DFT results

With MEAM (force field), we obtain for 3C-SiC (uniaxial ε_[001] = -1.5%, ε⊥ = 0) an energy relative to the unstrained cell of 2.920 meV/atom and a uniaxial stress, positive in tension of -6.067 GPa. Calculations on Fe2 O3 (R3̄c) with DFT (LDA) (remark: not the ground state) yield a density of 6.458 g/cm³, a mean distance to the nearest neighbour of 1.844 Å, a lattice constant a of 4.650 Å, a lattice constant c of 13.16 Å and a mean distance from the Fe site to its 6 nearest neighbours of 1.890 Å. In experiments on Fe2 O3 (hematite, R-3c), the density is 5200 kg/m³, or 5.2 g/cm³ (293 K). Calculations on InAlN2 (Pmc21) with PET-OMat-S (machine-learned potential) yield a lowest optical phonon at the zone centre (negative if imaginary) of 95.75 cm⁻¹. With rSCAN, we obtain for rock-salt LiCl (+0.8% [001] uniaxial strain) a computed band gap of 7.27 eV. In experiments on unstrained LiCl (Fm-3m), the optical gap is 8.6 eV (lowest absorption peak). With DFT-PBE, we obtain for Ge2 La1 Mn1 Pt1 (P4/nmm) a lattice constant a of 4.468 Å and a lattice constant c of 9.740 Å. With DFT-PBE, we obtain for Mo1 Si4 Ta3 (Pm) a mean distance from the Ta site to its 7 nearest neighbours of 2.651 Å. With DFT-PBEsol, we obtain for Pt3Zn3Sn2 (Pmm2) (remark: doubtful) a lattice constant c of 5.822 Å and a longest distance from Sn to its first shell of neighbours of 3.322 Å. With DFT-PBEsol, we obtain for Cd2 I1 P1 (R3m) (+1.5% equibiaxial strain in (0001)) a volume of 31.4 Å³ per atom. With PET-MAD-S 1.6 (machine-learned potential), we obtain for Mo3 N4 W1 (C2/m) (-1.2% equibiaxial strain in (100)) an energy relative to the unstrained cell of 4.855 meV/atom and a mean in-plane stress, positive in tension of -6.518 GPa. With DFT-PBE, we obtain for rhombohedral BaTiO3 (R3m) (+2% uniaxial strain along [0001]) a mean transverse strain of -0.150 %. With revPBE, we obtain for Mg1 O2 Zn1 (R3̄m) (-0.8% equibiaxial strain in (0001)) an energy relative to the unstrained cell of 1.362 meV/atom and a mean in-plane stress, positive in tension of -2.692 GPa. With DFT-PBE, we obtain for Co1 P1 W1 (Pnma) (-0.5% equibiaxial strain in (001)) a lattice constant a of 5.757 Å, a lattice constant b of 3.734 Å, a lattice constant c of 6.776 Å, a density of 12.48 g/cm³, a mean distance to the nearest neighbour of 2.248 Å and a shortest distance from P to its first shell of neighbours of 2.178 Å. With DFT-r2SCAN, we obtain for Li7TaO6 (R3) (+1.5% biaxial strain in the (0001) plane, other dimensions held) (remark: doubtful) an electron effective mass of 2.71 electron masses. With PBE+D3, we obtain for Cd1 Hg1 I4 (P4̄m2) an electron effective mass of 0.23 electron masses. With DFT-PBE, we obtain for YFeCu (Imma) (-2% biaxial strain in the (001) plane) a lattice constant a of 4.969 Å, a lattice constant b of 5.063 Å, a lattice constant c of 7.708 Å, a density of 7.134 g/cm³, a mean distance to the nearest neighbour of 2.653 Å and a shortest distance from Y to its first shell of neighbours of 2.944 Å. Calculations on Ir1 Pt2 (Immm) (+2% equibiaxial strain in (001)) with revTPSS yield a mean Fermi velocity of 3.474 10⁵ m/s. Calculations on Hf1 Mo2 O8 Zr1 (C222) with DFT-PBEsol yield a formation energy of -2.56 eV per atom. Calculations on TiNbO4 (Cmmm) (+3.38% shear strain between [001] and [010]) with DFT (LDA) yield a density of states within about 0.2 eV of the Fermi level of 0.561 states/eV per atom. Calculations on NaLiSb2Se4 (Pmm2) (+2% uniaxial strain along [001]) with DFT-PBE yield an electron effective mass of 0.06 electron masses. With DFT-PBEsol, we obtain for a nanosheet of Br2 Hf1 N2 Zr1 (uniaxially strained in-plane by +6%, normal to a shortest lattice vector) an electron affinity of 4.57 eV. With DFT-PBEsol, we obtain for Hf1 Mo1 N2 (P3̄m1) (+1.5% [11̄00] uniaxial strain) a volume of 10.8 Å³ per atom. With WC, we obtain for Cd1 Pb1 S1 Se1 (R3m) an electron effective mass of 0.49 electron masses. Calculations on ZnSiO3 (Pnma) with rigid-ion Morse (force field) yield an elastic Debye temperature of 750.2 K. With DFT (LDA), we obtain for C1 N1 Ni2 (P4/mmm) a volume of 7.9 Å³ per atom. Calculations on C2 Pb1 Si1 (P3m1) with DFT-r2SCAN yield a bulk modulus of 145 GPa. With rigid-ion Morse (force field), we obtain for Mg1 O4 Zn3 (R3m) a volume of 11.8 Å³ per atom. With PBE+D3(BJ), we obtain for Mo1 S3 Se1 W1 (Cm) (-3% equibiaxial strain in (100)) a longest distance from W to its first shell of neighbours of 2.514 Å and a strain normal to the (100) plane of 1.622 %. Calculations on Ni1 Pd3 Pt4 Si8 (Pm) (+3% equibiaxial strain in (001)) with MACE-MPA-0 (machine-learned potential) yield an energy relative to the unstrained cell of 20.27 meV/atom and a mean in-plane stress, positive in tension of 7.022 GPa. With MACE-MPA-0 (machine-learned potential), we obtain for C2 Nb1 Si1 Ta2 (I4mm) (remark: without LO-TO splitting) a highest zone-center phonon of 536 cm⁻¹. Calculations on Mg1 O3 Ti1 (R3̄) (using the MgSnO₃ cell parameters) with DFT-PBEsol yield a lowest optical phonon at the zone centre (negative if imaginary) of 186.1 cm⁻¹, a mean electronic relative permittivity of 4.781, a long-wavelength refractive index (mean over directions) of 2.187 and a birefringence (extraordinary less ordinary index) of -0.327. Experimentally, unstrained Mg1 O3 Ti1 (geikielite (hexagonal), R-3) has a refractive index of 2.19 (mean index). With optB88-vdW, we obtain for spinel Zr₃N₄ a computed band gap of 0.54 eV. As measured, Zr3N4 (cubic Th3P4 type, I-43d) has a band gap of 1.6 eV (direct; spectroscopy combined with theory, soft X-ray spectroscopy). With PBE+D3, we obtain for Al2AsSb (P3m1) a formation energy of -0.29 eV per atom.